When MgPt5P [No. 123] is calculated with r2SCAN meta-GGA (remark: metallic, and in good metals electrons carry most of the heat), the electronic part of the thermal conductivity at 300 K derived from the electrical resistivity via the W–F law is 49 W/m-K, the B/G ratio is 2.67, the longitudinal sound velocity v_L is 4.51 km/s, the transverse speed of sound is 2.26 km/s, the average sound velocity is 2.53 km/s, the Debye temperature is 304 K and the minimum phonon thermal conductivity is 0.82 W/m-K.
We ran r2SCAN meta-GGA on Sr2PtAgN [No. 123] (remark: metallic, and in good metals electrons carry most of the heat) and found that its electronic part of the thermal conductivity at 300 K derived from the electrical resistivity via the W–F law is 64 W/m-K, its B/G ratio is 2.00, its longitudinal sound velocity v_L is 3.96 km/s, its transverse speed of sound is 2.17 km/s, its average sound velocity is 2.42 km/s, its Debye temperature is 255 K and its minimum phonon thermal conductivity is 0.58 W/m-K.
When NbVSnC [No. 164] is calculated with r2SCAN meta-GGA (remark: metallic, and in good metals electrons carry most of the heat), the electronic part of the thermal conductivity at 300 K derived from the electrical resistivity via the W–F law is 29 W/m-K, the B/G ratio is 1.94, the longitudinal sound velocity v_L is 5.83 km/s, the transverse speed of sound is 3.22 km/s, the average sound velocity is 3.59 km/s, the Debye temperature is 436 K and the minimum phonon thermal conductivity is 1.1 W/m-K.
We ran r2SCAN meta-GGA on Cu3Si [No. 44] (remark: metallic, and in good metals electrons carry most of the heat) and found that its electronic part of the thermal conductivity at 300 K derived from the electrical resistivity via the W–F law is 110 W/m-K, its B/G ratio is 2.59, its longitudinal sound velocity v_L is 5.62 km/s, its transverse speed of sound is 2.84 km/s, its average sound velocity is 3.18 km/s, its Debye temperature is 418 K and its minimum phonon thermal conductivity is 1.2 W/m-K.
We ran r2SCAN meta-GGA on TiAsTe [No. 71] (remark: metallic, and in good metals electrons carry most of the heat) and found that its electronic part of the thermal conductivity at 300 K derived from the electrical resistivity via the W–F law is 14 W/m-K, its B/G ratio is 1.24, its longitudinal sound velocity v_L is 5.13 km/s, its transverse speed of sound is 3.20 km/s, its average sound velocity is 3.52 km/s, its Debye temperature is 384 K and its minimum phonon thermal conductivity is 0.86 W/m-K.
We ran r2SCAN meta-GGA on LaNiSi [No. 109] (remark: metallic, and in good metals electrons carry most of the heat) and found that its electronic part of the thermal conductivity at 300 K derived from the electrical resistivity via the W–F law is 6.4 W/m-K, its B/G ratio is 2.82, its longitudinal sound velocity v_L is 4.82 km/s, its transverse speed of sound is 2.37 km/s, its average sound velocity is 2.66 km/s, its Debye temperature is 289 K and its minimum phonon thermal conductivity is 0.71 W/m-K. Experiment gives it a Debye temperature of 229 K (polycrystal, calorimetric, γT + βT³ fit of the normal-state heat capacity).
We ran r2SCAN meta-GGA on IrPdGe2 [No. 26] (remark: metallic, and in good metals electrons carry most of the heat) and found that its electronic part of the thermal conductivity at 300 K derived from the electrical resistivity via the W–F law is 30 W/m-K, its B/G ratio is 2.07, its longitudinal sound velocity v_L is 4.78 km/s, its transverse speed of sound is 2.59 km/s, its average sound velocity is 2.89 km/s, its Debye temperature is 343 K and its minimum phonon thermal conductivity is 0.88 W/m-K.
When YRu2GeP [No. 107] is calculated with r2SCAN meta-GGA (remark: metallic, and in good metals electrons carry most of the heat), the electronic part of the thermal conductivity at 300 K derived from the electrical resistivity via the W–F law is 50 W/m-K, the B/G ratio is 1.74, the longitudinal sound velocity v_L is 6.01 km/s, the transverse speed of sound is 3.43 km/s, the average sound velocity is 3.81 km/s, the Debye temperature is 445 K and the minimum phonon thermal conductivity is 1.1 W/m-K.
We ran r2SCAN meta-GGA on BaAl4 [No. 139] (remark: metallic, and in good metals electrons carry most of the heat) and found that its electronic part of the thermal conductivity at 300 K derived from the electrical resistivity via the W–F law is 30 W/m-K, its B/G ratio is 1.46, its longitudinal sound velocity v_L is 5.49 km/s, its transverse speed of sound is 3.28 km/s, its average sound velocity is 3.63 km/s, its Debye temperature is 377 K and its minimum phonon thermal conductivity is 0.81 W/m-K.
When YRu2Ge2 [No. 139] is calculated with r2SCAN meta-GGA (remark: metallic, and in good metals electrons carry most of the heat), the electronic part of the thermal conductivity at 300 K derived from the electrical resistivity via the W–F law is 36 W/m-K, the B/G ratio is 2.18, the longitudinal sound velocity v_L is 5.37 km/s, the transverse speed of sound is 2.86 km/s, the average sound velocity is 3.20 km/s, the Debye temperature is 365 K and the minimum phonon thermal conductivity is 0.91 W/m-K.
When ScZr2Ru4Ga [No. 166] is calculated with r2SCAN meta-GGA (remark: metallic, and in good metals electrons carry most of the heat), the electronic part of the thermal conductivity at 300 K derived from the electrical resistivity via the W–F law is 51 W/m-K, the B/G ratio is 2.42, the longitudinal sound velocity v_L is 5.66 km/s, the transverse speed of sound is 2.92 km/s, the average sound velocity is 3.27 km/s, the Debye temperature is 386 K and the minimum phonon thermal conductivity is 1.0 W/m-K.
We ran r2SCAN meta-GGA on Sc6N5 [C2/m] (remark: metallic, and in good metals electrons carry most of the heat) and found that its electronic part of the thermal conductivity at 300 K derived from the electrical resistivity via the W–F law is 38 W/m-K, its B/G ratio is 1.28, its longitudinal sound velocity v_L is 9.35 km/s, its transverse speed of sound is 5.78 km/s, its average sound velocity is 6.38 km/s, its Debye temperature is 817 K and its minimum phonon thermal conductivity is 2.2 W/m-K.